r2SCAN meta-GGA gives SnPb6Se7 [I4/mmm] (remark: without LO-TO splitting) a highest optical phonon frequency at Γ of 152 1/cm.
vdW-DF3-opt2 predicts that GaBAl4N6 [Cm] has a formation energy from the elements of -1.26 eV per atom.
TASK gives Ag2BeSiS4 [I-4] an electron effective mass m* of 0.41 mₑ.
r2SCAN+rVV10 predicts that calcium pyroarsenate [P-1] has a formation energy from the elements of -2.33 eV per atom.
HSE06 hybrid DFT gives Pb3Mg2S3Se2 [R-3m] (-1% biaxial strain parallel to (10-10)) a V/N of 23.8 Å3/atom.
Experiment gives SnSe (Pnma) a longitudinal speed of sound of 2730 m/s (ultrasonic pulse echo) and a transverse speed of sound of 1250 m/s (ultrasonic pulse echo). Experiment gives SnSe (orthorhombic Pnma) a Debye temperature of 206 K (single crystal, calorimetric, heat capacity). Experiment gives SnSe (α, Pnma) a Poisson's ratio of 0.22. DFT (PBEsol) gives NaCl-type tin monoselenide a Poisson's ratio (Hill) of 0.259, a longitudinal acoustic velocity (polycrystalline average) of 3.959 km s⁻¹, a transverse sound velocity vt of the polycrystalline aggregate of 2.259 km s⁻¹ and a Debye temperature from elastic wave velocities of 251.1 K.
r2SCAN meta-GGA predicts that KTl2TaO4 [Cm] (-0.5% biaxial strain in the (001) plane) has a V/N of 21.1 Å3/atom.
Experimentally, TiTe2 (P-3m1) has a formation enthalpy of -50.9 kcal/mol. DFT (PBEsol) predicts that titanium ditelluride [Pbcn] has a formation energy from the elements of -0.63 eV per atom.
HSE12s gives AlPt2Zn2Ga2 [R-3m] a computed E_gap of 0.00 eV.
r2SCAN meta-GGA gives zinc silicon nitride [I-42d] (+1% biaxial strain parallel to (001)) a strain energy of 1.766 meV/atom and an avg. in-plane stress (+ = tension) of 2.792 GPa.
DFT (PBEsol) predicts that Al9LaSr2 [R-3m] has a V/N of 21.2 Å3/atom.
HSE06 hybrid DFT gives CuNbO3 [R-3] (on the lattice of CuVO3) an average nearest-neighbor distance of 1.889 Å and a mean distance d_avg of the 3 nearest atoms from the Nb site of 1.858 Å.
r2SCAN meta-GGA gives CdBeGe2As4 [I-42m] a formation energy from the elements of -0.15 eV per atom.
DFT (PBEsol) gives Al5PAs4 [I-4m2] a transverse sound velocity vt of the polycrystalline aggregate of 3.432 km s⁻¹ and a Debye temperature from elastic wave velocities of 403.8 K.
PET-MAD-S 1.6 (machine-learned potential) predicts that TlRbKI3 [C2/c] has a formation energy from the elements of -1.52 eV per atom.
DFT (PBEsol) predicts that indium(I) selenide [P-3m1] (fixed In2Te cell) (remark: doubtful) has a mean Fermi speed of 6.739 10⁵ m/s.